First-principles data

Within PBEsol, a 2D sheet of tungsten molybdenum sulfide WMo2S6 is found to have an electron affinity of 4.17 eV.
The (001) surface plane of tin sulfide SnS2 in Fd-3m (10.4 Å film) was studied in PBEsol, where its ionization potential equals 5.99 eV. Measurements on SnS2 (2H polytype, hexagonal layered, P-3m1) find an ionisation energy of 6.44 eV (single crystal, (001) face, 300 K, XPS valence band and secondary electron cut-off).
Within PBE, the (100) surface plane of titanium cobalt nickel silicide Ti2CoNiSi2 in Pmn21 (5.5 Å film) is found to have a surface energy of 2.48 J/m².
Within r2SCAN, the (100) surface of HInO2 in Pmn21 (5.0 Å film) is found to have an ionization potential of 6.28 eV.
the cadmium indium gallium selenide CdInGaSe4 in I-4 was studied in PBE, where its lattice constant a equals 5.858 Å and its lattice constant c equals 11.57 Å.
Within PBEsol, the (11-20) surface of Ti2CS in P63/mmc (7.9 Å film) is found to have a work function of 3.80 eV.
Within r²SCAN+D3(BJ), the (11-20) surface plane of LiNbO3-type LiTaO3 (5.1 Å film) is found to have a surface energy of 1.41 J/m².
Within LDA, the iron nickel sulfide FeNiS4 in P2/m is found to have a volume of 13.5 Å³ per atom.
Within PBEsol, BaSn intermetallic in Cmcm is found to have a theoretical band gap of 0.00 eV.
Within LDA, a neutral Nb vacancy (V_Nb) in TaNbS2Te2 in P-6m2 (24-atom cell, from the pure elements) is found to have a formation energy of 1.93 eV.
Within PBE+D3(BJ), Cl substituting for Se in HfTeSe in P3m1 (1 in 9) is found to have a substitution energy of -0.30 eV.
Within LDA, neutral In on the Ga site (In_Ga) (site 1 of 4) in indium gallium nitride InGaN2 in P3m1 (48-atom cell, from the pure elements) is found to have a formation energy of 0.93 eV.
Within PBEsol, NbO2 in C2/m is found to have a theoretical band gap of 0.00 eV. Experiment gives NbO2 (I41/a) a band gap of 0.88 eV.
the samarium indium nitride Sm3InN in Pm-3m was studied in r2SCAN, where its volume equals 25.0 Å³ per atom. Measurements on Sm3InN (Pm-3m) find a volume of 23.64 Å³/atom (diffraction).
A substitutional P atom (P_C) in a sheet of C (1.39% P) was studied in PBEsol, where its theoretical gap between filled and empty levels equals 0.000 eV.
LaLuO2Cl2 in Imma was studied in r2SCAN (remark: doubtful: it includes the strain energy of another functional's geometry), where its energy of mixing from LaOCl and LuOCl in the P4/nmm structure equals 15.46 meV/atom.